[LDA] Hf2MoN4Nb [P-6m2], biaxially strained by +1% in the (0001) plane: calculated energy gap = 0.00 eV
[PBE+D3(BJ)] SSeW [P-3m1], uniaxial strain ε = +2.4% along [1-100]: calculated energy gap = 0.69 eV; vs observed: SSeW (P3m1): optical gap 1.84 eV (film, 1 layer, photoluminescence band centre)
[GGA-PBE] MnP-type PtGe [Pnma], +1.2% shear strain between [001] and [100]: calculated energy gap = 0.00 eV; vs observed: unstrained PtGe (B31, Pnma): band gap 0 eV (a metal, no gap)
[PBE0] AlGaO6Sc2 [R-3], at a pressure of 15 GPa: calculated energy gap = 7.09 eV
[rev-vdW-DF2] AuCoSb4 [C2/m]: calculated energy gap = 0.00 eV
[AM05] lead iron tantalate (Pb2FeTaO6) [P4/mmm], under +5.4% shear between [110] and [001] (remark: not the ground state): calculated energy gap = 0.00 eV
[PBE0@PBE] platinum(II) sulfide (PtS) [P42/mmc], +1.5% biaxial strain in (001), no Poisson relaxation: calculated energy gap = 2.32 eV; vs observed: unstrained PtS (P42/mmc): band gap 0.64 eV (thermal gap)
[HSE06@PBE] AlGaInP3 [Cm]: calculated energy gap = 2.21 eV
[HSE06@PBE] potassium tantalate (KTaO3) [Pm-3m]: calculated energy gap = 3.85 eV; vs observed: band gap 3.4 eV
[revTPSS] O6SnSr2Zr [P4mm]: calculated energy gap = 2.91 eV
[GGA-PBE] MoW [Cmmm], +1.5% biaxial strain in (010), no Poisson relaxation: calculated energy gap = 0.00 eV
[PBE0@PBE] aluminum phosphide (AlP) [P63mc], at a pressure of 10 GPa: calculated energy gap = 3.20 eV; vs observed: AlP (zincblende, F-43m) at ambient pressure: band gap 2.45 eV (298 K, indirect)
[r²SCAN] B4N3P [Cm]: calculated energy gap = 1.68 eV
[GGA-PBE] PdCoOS [R3m]: calculated energy gap = 0.00 eV
[HSE] B20 rhodium silicide [P213]: calculated energy gap = 0.00 eV
[HSE06@PBE] alpha-GeTe [R3m], -1.5% biaxial strain in the (11-20) plane, other dimensions held: calculated energy gap = 0.40 eV; vs observed: unstrained GeTe (R3m): optical gap 0.5 eV